{"formula": "fluorite cadmium fluoride", "sg": "Fm3̄m, no. 225", "observed": "electronic permittivity = 2.4, refractive index = 1.56 (at 589 nm, 298 K)", "xc": "GGA-PBEsol", "mean clamped-ion dielectric constant": 2.867, "long-wavelength refractive index n_∞ averaged over polarisation directions": 1.693, "optical anisotropy Δn (n_e − n_o)": 0.000}
{"formula": "AlYLa₂O₆", "sg": "R3̄, no. 148", "xc": "GGA-PBE", "mean clamped-ion dielectric constant": 4.686, "long-wavelength refractive index n_∞ averaged over polarisation directions": 2.165}
{"formula": "MgGeO₂", "sg": "P2₁/m, no. 11", "xc": "GGA-PBE", "mean clamped-ion dielectric constant": 4.562, "long-wavelength refractive index n_∞ averaged over polarisation directions": 2.136}
{"formula": "ordered Rb₀.₅Na₀.₅F", "sg": "P4/mmm, no. 123", "xc": "GGA-PBEsol", "mean clamped-ion dielectric constant": 2.038, "long-wavelength refractive index n_∞ averaged over polarisation directions": 1.428, "optical anisotropy Δn (n_e − n_o)": -0.006}